Measurements on KZnCO3F (P-6c2) find a volume of 13.02 Å³/atom (293 K, diffraction). KZnCO<sub>3</sub>F [P-6m2] was studied in LDA, where its volume per atom equals 11.8 Å³ per atom.

Within LDA, YPtBi [F-43m] (-1.5% biaxial strain in the (111) plane) (remark: without LO-TO splitting) is found to have a maximum zone-center phonon frequency (no LO-TO splitting) of 179 1/cm.

Within WC, CoPt2Fe [I-4m2] is found to have a net magnetization of 1.35 Bohr magnetons per atom.

lanthanum aluminum oxide (LaAlO<sub>3</sub>) [Imma] (at 4 GPa) was studied in PBEsol, where its maximum first-shell bond length around aluminum equals 1.886 Å and its volume change equals -1.933 %.

Measurements on Ta2O5 (phase not stated) find a band gap of 3.9 eV. Within LDA, tantalum(V) oxide (Ta<sub>2</sub>O<sub>5</sub>) [Pmmn] is found to have a calculated bandgap energy of 2.08 eV.

ordered Sn<sub>0.1875</sub>Ge<sub>0.8125</sub> [P3m1] was studied in GFN1-xTB (tight binding), where its volume per atom equals 25.7 Å³ per atom.

Within r2SCAN, Sn<sub>2</sub>CO<sub>6</sub> [C222] (remark: doubtful) is found to have a harmonic average of the effective mass of holes over crystal directions of 5.316 mₑ.

Within PBE, CuGaSiO4 [Cc, monoclinic] (+3% isotropic strain within the (001) plane) is found to have a volume per atom of 12.3 Å³ per atom.

Experiment gives HfO2 (phase not stated) a formation enthalpy of -1113 kJ/mol (298 K). c-hafnium dioxide was studied in MACE-MPA-0 (machine-learned potential), where its formation energy per atom equals -3.66 eV per atom.

Pt3Al7 [Im-3m] (-1% biaxial strain in the (110) plane) was studied in PET-MAD-S 1.6 (machine-learned potential), where its total energy per atom referenced to zero strain equals 2.018 meV/atom and its mean in-plane stress (negative in compression) equals -1.919 GPa.

MgAlCH [P4/mmm] was studied in r2SCAN (remark: without LO-TO splitting), where its maximum zone-center phonon frequency (no LO-TO splitting) equals 925 1/cm.

CdZn<sub>3</sub>STe<sub>3</sub> [Pm] ((001) in-plane biaxial strain of -1%) was studied in PBE, where its calculated minimum direct band gap equals 0.695 eV.

AlB<sub>3</sub>N<sub>3</sub>P [Imm2] was studied in optB88-vdW, where its electron band mass equals 0.56 mₑ.

Within PBE, GeSi2O6 [C222] is found to have a length of lattice vector a of 5.168 Å, a lattice parameter b of 9.105 Å, a lattice parameter c of 5.697 Å, a mass density of 2.785 g cm⁻³ and an average nearest-neighbor distance ⟨d<sub>NN</sub>⟩ of 1.638 Å.

Within rVV10, ordered Sn<sub>0.25</sub>Ge<sub>0.625</sub>Si<sub>0.125</sub> [R3m] (remark: doubtful) is found to have a density of states within about 0.2 eV of the Fermi energy of 0.059 states/eV per atom.

LuMn<sub>2</sub>AlAs [I4mm] was studied in SevenNet-0 (machine-learned potential), where its Voigt–Reuss–Hill shear modulus equals 24.52 GPa, its Young's modulus E in the Hill approximation equals 67.57 GPa, its C<sub>11</sub> equals 110.0 GPa, its C<sub>12</sub> equals 102.1 GPa, its C<sub>13</sub> equals 67.29 GPa and its C<sub>33</sub> equals 134.7 GPa.